Simulation summary

compound & symmetry & system & functional & bulk modulus K [GPa] & expt. \\
\hline
hexagonal GaMgGd & P6̄2m, no. 189 & - & r2SCAN meta-GGA & 62 & - \\
Na3As-type Li₃P & - & - & r2SCAN meta-GGA & 41 & bulk modulus = 30 GPa (hexagonal Na3As-type, powder, 300 K, XRD pressure-volume data) \\
cubic perovskite TaRbO₃ & - & - & r2SCAN meta-GGA & 205 & - \\
tetragonal Bi₃Cd₄K & P4/mmm, no. 123 & - & r2SCAN meta-GGA & 24 & - \\
orthorhombic InPtEu & Pnma, no. 62 & - & r2SCAN meta-GGA & 81 & - \\
trigonal Au₂ReSc₃ & P3̄m1, no. 164 & - & r2SCAN meta-GGA & 130 & - \\
trigonal Ta₂SrBa₃O₉ & P321, no. 150 & - & r2SCAN meta-GGA & 109 & - \\
orthorhombic CaLiF₃ & Pnma, no. 62 & - & r2SCAN meta-GGA & 76 & - \\
tetragonal Tl₈RhGd₂ & P4/mmm, no. 123 & - & r2SCAN meta-GGA & 59 & - \\
rhombohedral HfHgSe₂ & R3̄m, no. 166 & - & r2SCAN+rVV10 & 27 & - \\
orthorhombic Mn₂SmSiC & Cmcm, no. 63 & - & DFT (PBE) & 143 & - \\
Hf6OsSb2 & P-62m & - & r2SCAN meta-GGA & 135 & - \\
cubic SnAuCe & F4̄3m, no. 216 & - & r2SCAN meta-GGA & 76 & - \\
B1 ThAs & - & - & r2SCAN meta-GGA & 106 & bulk modulus = 118 GPa (high-pressure X-ray diffraction) \\
CdCN2 & R-3m & - & r2SCAN+rVV10 & 103 & - \\
tetragonal MnVSi₄ & P4/mmm, no. 123 & - & DFT (PBE) & 180 & - \\
Tl2Pt3SeS3 & Pm & - & r2SCAN+rVV10 & 81 & - \\
orthorhombic CoTaZrB₆ & Pmma, no. 51 & - & r2SCAN meta-GGA & 280 & - \\
monoclinic TlGeTe₂ & C2/m, no. 12 & - & r2SCAN+rVV10 & 22 & - \\
tetragonal GaMnGe & P4/nmm, no. 129 & - & r2SCAN meta-GGA & 76 & - \\
Ru4Pt4Sb & I41/amd & - & r2SCAN meta-GGA & 234 & - \\
orthorhombic Ru₂GdCP & Cmcm, no. 63 & - & r2SCAN meta-GGA & 201 & - \\
trigonal Be₂MgN₂ & P3̄m1, no. 164 & - & r2SCAN+rVV10 & 200 & - \\
rhombohedral Ni₁₇Gd₂ & R3̄m, no. 166 & - & r2SCAN meta-GGA & 172 & - \\
trigonal YCaNaF₆ & P312, no. 149 & - & r2SCAN meta-GGA & 55 & - \\
rhombohedral CdAuNb₆ & R3̄m, no. 166 & non-spin-polarized & r2SCAN meta-GGA & 171 & - \\
tetragonal GdSeF & P4/nmm, no. 129 & - & r2SCAN meta-GGA & 98 & - \\
open-framework Si (Si24) & - & - & r2SCAN meta-GGA & 84 & bulk modulus = 91 GPa (powder, synchrotron X-ray diffraction in a diamond anvil cell) \\
BaNi3V2O8(OH)2 & R-3m & - & r2SCAN meta-GGA & 103 & - \\
orthorhombic Ag₅PS₄Cl₂ & Amm2, no. 38 & - & r2SCAN meta-GGA & 50 & - \\
cubic ZnCu₂Hf & Fm3̄m, no. 225 & - & r2SCAN meta-GGA & 145 & - \\
hexagonal ZnAg₂Na₂Te₃ & P6₃mc, no. 186 & - & r2SCAN meta-GGA & 37 & - \\